[GGA-PBEsol] monoclinic Cd2WMoO8 (No. 3), +2.4% [001] uniaxial strain, lateral dimensions fixed: mean nearest-neighbour (NN) spacing = 1.904 Å, minimum first-shell coordination distance d_min of Mo = 1.772 Å, longest Mo–neighbour distance in the first coordination sphere = 1.920 Å
[GW (G0W0@PBEsol)] rhombohedral WSSe (No. 160): calculated bandgap energy = 1.1 eV [lab value: WSSe (R3m): optical gap 1.84 eV (film, 1 layer, photoluminescence band centre)]
[GGA-PBEsol] hexagonal Sc4LiPb (No. 187): volume per atom = 23 Å3/atom
[PET-MAD-S 1.6 (machine-learned potential)] tetragonal ordered Ge0.25Sn0.75 (No. 115): G_Hill = 20.39 GPa, VRH Young's modulus = 52.97 GPa, stiffness matrix element C11 = 74.99 GPa, stiffness matrix element C12 = 22.74 GPa, stiffness matrix element C13 = 34.69 GPa, stiffness matrix element C33 = 61.56 GPa